{"formula": "Tl3VS4 (thallium vanadium sulfide)", "sg": "I-43m, no. 217", "experimental value": "band gap 1.76 eV (cubic, photoconductivity)", "xc": "vdW-DF2", "calculated energy band gap [eV]": 1.84}
{"formula": "KInSe2", "sg": "C2/c", "experimental value": "KInSe2 (C2/c): optical gap 2.71 eV (at an unstated temperature, from a Tauc plot of absorption, on a film)", "xc": "B3LYP", "calculated energy band gap [eV]": 2.58}
{"formula": "chalcopyrite cadmium silicon arsenide", "sg": "I-42d, no. 122", "case": "based on the r2SCAN crystal structure", "experimental value": "band gap 1.55 eV", "xc": "DFT-HSE06", "calculated energy band gap [eV]": 1.43}
{"formula": "ordoñezite (zinc antimonate)", "case": "based on the r2SCAN crystal structure", "experimental value": "band gap 3.31 eV (single crystal, 295 K, UV-vis absorption edge)", "xc": "G0W0 from HSE06", "calculated energy band gap [eV]": 3.71}
{"formula": "MgCr2O4", "sg": "Cmcm", "experimental value": "MgCr2O4 (Fd-3m): band gap 2.98 eV (nanostructure)", "xc": "HSEsol", "calculated energy band gap [eV]": 3.87}
{"formula": "Gd2Ba3P4S16", "sg": "Pbcn, no. 60", "xc": "vdW-DF3-opt2", "calculated energy band gap [eV]": 1.43}
{"formula": "tetragonal AuCsCl3 perovskite", "case": "using the r2SCAN-rVV10 relaxed structure", "xc": "G0W0 from r2SCAN", "calculated energy band gap [eV]": 1.14}
{"formula": "Ir2S3 (iridium(III) sulfide)", "sg": "Pbcn, no. 60", "xc": "r2SCAN0", "calculated energy band gap [eV]": 2.67}
{"formula": "SbSeI (antimony selenoiodide)", "sg": "Pnma, no. 62", "experimental value": "band gap 1.7 eV", "xc": "DFT-PBEsol", "calculated energy band gap [eV]": 1.26}
{"formula": "Ba3P3O10Cl", "sg": "Pca21", "xc": "HSEsol", "calculated energy band gap [eV]": 7.07}
{"formula": "α-CoI2", "sg": "P-3m1", "xc": "B3LYP", "remark": "it relaxed far from the starting structure", "calculated energy band gap [eV]": 2.85}
{"formula": "Ag2NbS8P2", "sg": "Pnma, no. 62", "xc": "rev-vdW-DF2", "calculated energy band gap [eV]": 1.49}